compound  symmetry  case  functional  remark  semilocal electron affinity [eV]  semilocal ionisation energy [eV]  measured
ordered Hg0.2Cd0.8Te(11-20)  R3m, no. 160  -  r2SCAN+rVV10  -  4.59  5.29  -
I6Li2Zr(0001)  R-3, no. 148  -  r2SCAN+rVV10  -  4.39  6.29  -
tetragonal tungstia(001)  P4/nmm, no. 129  -  r2SCAN+rVV10  -  6.95  7.88  WO3 (P21/c): electron affinity = 6.4 eV
Ag3InAl2Se6  I-4  (103) surface  r2SCAN+rVV10  -  4.48  5.82  -
β-Si3N4  P63/m  (11-20) surface  r²SCAN  -  1.06  6.05  Si3N4 (amorphous): electron affinity = 2.1 eV
Te3SeO8  P-1  (001) surface  r2SCAN+rVV10  -  3.09  6.29  -
Sr2PbO4-type dicadmium stannate(010)  -  -  r2SCAN+rVV10  -  5.17  6.30  -
wurtzite GaN  P63mc  (10-10) surface  r2SCAN+rVV10  -  3.69  6.01  electron affinity = 4.06 eV ((10-10) face, scanning tunnelling spectroscopy in vacuum); GaN (P63mc): ionisation energy = 7.5 eV (p-type; sum of electron affinity and band gap)
defect chalcopyrite mercury selenogallate(100)  -  -  r2SCAN+rVV10  about 0.3 eV less on a face of like energy  5.15  6.45  -
Ga2O7Si2(100)  P2_1/c, no. 14  -  r²SCAN  -  4.43  9.02  -
thortveitite (Sc2Si2O7)  C2/m  (110) surface  r2SCAN+rVV10  -  2.95  7.93  -
Al2Ge2O7(11-1)  C2/c, no. 15  -  r²SCAN  -  3.70  8.14  -
Aurivillius-phase SrBi2Ta2O9  Cmc21  (100) surface  r2SCAN+rVV10  -  5.05  7.99  SrBi2Ta2O9 (Cmc21): electron affinity = 3.4 eV (film, XPS)
hexagonal molybdenum(IV) telluride(0001)  -  -  r2SCAN+rVV10  -  4.07  4.94  ionisation energy = 4.9 eV ((0001) face, photoemission); MoTe2 (P63/mmc): electron affinity = 4.14 eV (film, 5.6 nm, UPS valence edge combined with the Tauc gap)
SrCaSi  Pnma  (001) surface  r2SCAN+rVV10  about 0.4 eV more on a face of like energy  1.90  2.56  -
1T-hafnium(IV) selenide(0001)  -  -  r2SCAN+rVV10  -  5.09  5.74  -
BeCd4S5(132)  I-4, no. 82  -  r2SCAN+rVV10  -  4.38  6.40  -
O6SbScSr2(001)  P2_1/c, no. 14  -  r²SCAN  from the mean of two faces 1.7 eV apart  0.64  5.25  -
trisodium orthovanadate(010)  Pmn2_1, no. 31  -  r2SCAN+rVV10  about 0.4 eV less on a face of like energy  1.06  5.54  -
ordered Ba0.75Sr0.25ZrO3(100)  I4/mmm, no. 139  -  r2SCAN+rVV10  from the mean of two faces 1.5 eV apart  1.12  4.86  -
strontium scandate(130)  Cmcm, no. 63  -  r2SCAN+rVV10  -  1.56  4.84  -
La4O12Ti3(0001)  R-3, no. 148  -  r2SCAN+rVV10  -  2.06  5.48  -
BrCrO4Sm(001)  C2/m, no. 12  -  r2SCAN+rVV10  4f levels left out  6.00  6.81  -
KNa3WO5  C2/m  (001) surface  r2SCAN+rVV10  -  -0.17  4.08  -
TlF  Pbcm  (100) surface  r2SCAN+rVV10  -  2.72  5.83  -
O3Rb2Sn2(0001)  R-3m, no. 166  -  r2SCAN+rVV10  -  1.31  2.44  -
GeIn2N4Zn(110)  I-42m, no. 121  -  r2SCAN+rVV10  from the mean of two faces 0.9 eV apart  4.92  5.79  -
BaZr(PO4)2  P-3m1  (0001) surface  r2SCAN+rVV10  about 2.2 eV more on a face of like energy  0.95  5.46  -
calcium metastannate(130)  Cmcm, no. 63  -  r2SCAN+rVV10  -  2.07  5.43  CaSnO3 (Pnma): ionisation energy = 8.207 eV (film, 17 nm, in situ UPS)
InORb(31-1)  C2/m, no. 12  -  r2SCAN+rVV10  about 0.3 eV more on a face of like energy  1.90  2.79  -
chalcopyrite zinc silicon diphosphide(110)  I-42d, no. 122  -  r2SCAN+rVV10  -  4.14  5.63  -
ordered ZnSe0.25S0.75(11-20)  R3m, no. 160  -  r2SCAN+rVV10  -  3.80  5.94  -